First-principles data

crystal, symmetry, theory, remark, result, experiment
Rh(111) on VN(110) (rock salt structure), -, r2SCAN+rVV10, -, "work of separation 4.00 J/m2; effective work of adhesion min(W_sep, 2γ_metal) 4.00 J/m2; angle of contact 60.1 degrees; interfacial separation 1.95 angstrom", -
molybdenum/gallium phosphide (001) interface, -, r²SCAN, -, interface energy per unit area 1.27 J/m2, -
silicon(100) with a sodium yttrium sulfide (10-14) overlayer, -, r2SCAN+rVV10, -, shortest film–substrate distance 2.27 angstrom, -
BaNi2Si2, Cmcm, r²SCAN, -, cell volume per atom 19.7 A^3/atom, volume 19.70 Å³/atom (diffraction)
copper aluminum diselenide (110)/copper gallium sulfide (110) heterostructure, -, r2SCAN+rVV10 with HSE06 band edges, -, hole barrier from CuAlSe2 into CuGaS2 0.139 eV; electron barrier from CuGaS2 into CuAlSe2 0.265 eV, -
gold(100)/SmSF(001), -, r2SCAN+rVV10 with HSE06 band edges, this method failed a lab check: a barrier's change between two metals on one substrate; 4f levels left out, barrier height Φ_Bn 0.0308 eV; barrier height Φ_Bp 2.01 eV, -
sodium(110)/ScPdSb(110), -, r2SCAN+rVV10 with HSE06 band edges, this method failed a lab check: a barrier's change between two metals on one substrate, barrier height Φ_Bn 0.483 eV; barrier height Φ_Bp -0.0827 eV, -
amorphous SiO2/HfO2 with an oxide layer of 75% W and 25% Al, -, r²SCAN, a learned potential made the glass, threshold voltage shift -0.057 V; thickness increment Δt 3.80 angstrom; energy per cation relative to the crystalline oxide 0.223 eV, -
copper germanide (100)/hafnium triselenide (001), -, r2SCAN+rVV10 with HSE06 band edges, this method failed a lab check: a barrier's change between two metals on one substrate, barrier height Φ_Bn 0.109 eV; barrier height Φ_Bp 0.717 eV, -
"In0.3125Al0.4375Ga0.25N/AlGaN (31.25% Al) heterojunction, pseudomorphic on ZnO(10−10)", -, HSE06+SOC, -, calculated bandgap of Al0.3125Ga0.6875N 3.51 eV, -
trigonal silica(10-10) with a Ba2ZrO4(110) overlayer, -, r2SCAN+rVV10, -, shortest film–substrate distance 1.62 angstrom, -
"tantalum monoboride (010) with a zirconium(10-11) overlayer, fit 3", -, r2SCAN+rVV10, -, work of separation 5.19 J/m2; shortest film–substrate distance 2.74 angstrom; work function difference (Zr minus TaB) -0.524 eV, -
La10Si8O3, P6/mmm, r²SCAN, -, cell volume per atom 23.3 A^3/atom, "volume 23.25 Å³/atom (298 K, diffraction)"
P21/c Ca3WO6(010) on Fm-3m K2Se(110), -, r2SCAN+rVV10, -, work of separation 1.14 J/m2; shortest film–substrate distance 2.46 angstrom; interfacial dipole energy 2.12 eV, -
RbLuO2(0001)/molybdenum diselenide (0001) heterostructure, -, r2SCAN+rVV10 with HSE06 band edges, -, hole barrier from RbLuO2 into MoSe2 0.411 eV; electron barrier from MoSe2 into RbLuO2 4.18 eV, -
manganese dioxide (100) with a nickel monoboride (010) overlayer, -, r2SCAN+rVV10, -, shortest film–substrate distance 1.90 angstrom; interfacial dipole energy -2.10 eV, -
ferroelectric orthorhombic zirconia(100)/strontium selenide (100) heterostructure, -, r2SCAN+rVV10 with HSE06 band edges, -, hole barrier from ZrO2 into SrSe -2.66 eV; electron barrier from SrSe into ZrO2 -0.0952 eV, -
Hf2Te(001) with a LaMg(110) overlayer, -, r2SCAN+rVV10, -, work of separation 1.53 J/m2; shortest film–substrate distance 2.98 angstrom; work function difference (LaMg minus Hf2Te) -0.142 eV, -
δ-NbN(100)/scandium oxysulfide (0001), -, r2SCAN+rVV10 with HSE06 band edges, this method failed a lab check: a barrier's change between two metals on one substrate, barrier height Φ_Bn 0.893 eV; barrier height Φ_Bp 2.35 eV, -
"silicon(111)/yttrium oxyfluoride (0001) heterostructure, fit 3", -, r2SCAN+rVV10 with HSE06 band edges, -, hole barrier from Si into YOF 3.98 eV; electron barrier from YOF into Si -1.57 eV, -
two-layer AlOCl slab, -, r2SCAN+rVV10, this method failed a lab check: normal stiffness, out-of-plane interlayer force constant per unit area 47.6 GPa/nm, -
palladium(110)/single-layer molybdenum diselenide junction, -, r2SCAN+rVV10, -, work of separation without relaxation 1.41 J/m2; interfacial spacing 2.23 angstrom; contact work function 4.82 eV; ΔE_vac on adding the sheet -0.0862 eV, -
hexagonal molybdenum ditelluride (0001) with an aluminum phosphate (0001) overlayer, -, r2SCAN+rVV10, -, work of separation 0.389 J/m2; shortest film–substrate distance 2.83 angstrom; interfacial dipole energy 0.908 eV, -
"Pa-3 PtP2(110) on Pnma CaSnO3(001), fit 2", -, r2SCAN+rVV10 with HSE06 band edges, -, hole barrier from PtP2 into CaSnO3 2.52 eV; electron barrier from CaSnO3 into PtP2 0.0712 eV, -